{"formula": "SnSi2Ge3", "sg": "I-4m2", "case": "+0.75% biaxial strain in the (001) plane", "xc": "PET-OMat-S (machine-learned potential)", "remark": "without LO-TO splitting", "highest-frequency Γ mode without LO–TO splitting [1/cm]": 366}
{"formula": "Y3AlN4", "sg": "R-3m, no. 166", "case": "cell parameters taken from Y3ScN4", "xc": "MACE-MPA-0 (machine-learned potential)", "remark": "without LO-TO splitting", "highest-frequency Γ mode without LO–TO splitting [1/cm]": 543}
{"formula": "SrAgAs", "sg": "P63/mmc, no. 194", "case": "uniaxial ε_[1-100] = +2.4%, ε⊥ = 0", "xc": "DFT (LDA)", "remark": "doubtful: differences from other cells or methods may come from unequal k-meshes, smearings or other settings; without LO-TO splitting", "highest-frequency Γ mode without LO–TO splitting [1/cm]": 178}
{"formula": "zinc-blende ZnS", "sg": "F-43m, no. 216", "xc": "DFT (PBE)", "remark": "without LO-TO splitting", "highest-frequency Γ mode without LO–TO splitting [1/cm]": 263, "measured": "highest zone-centre phonon 276.9 cm⁻¹ (inelastic neutron scattering at room temperature)"}
{"formula": "CsBaI3", "sg": "Pm-3m, no. 221", "xc": "DFT (PBEsol)", "remark": "without LO-TO splitting", "highest-frequency Γ mode without LO–TO splitting [1/cm]": 126}
{"formula": "WMo", "sg": "Cmmm, no. 65", "case": "under biaxial strain of -3.6% in the (001) plane, other dimensions fixed", "xc": "DFT (PBE)", "remark": "without LO-TO splitting", "highest-frequency Γ mode without LO–TO splitting [1/cm]": 273}
{"formula": "In2AlP2As", "sg": "Cm", "xc": "DFT (PBEsol)", "remark": "without LO-TO splitting", "highest-frequency Γ mode without LO–TO splitting [1/cm]": 413}
{"formula": "HgCd2S2Se", "sg": "P3m1, no. 156", "xc": "DFT (PBE)", "remark": "without LO-TO splitting", "highest-frequency Γ mode without LO–TO splitting [1/cm]": 266}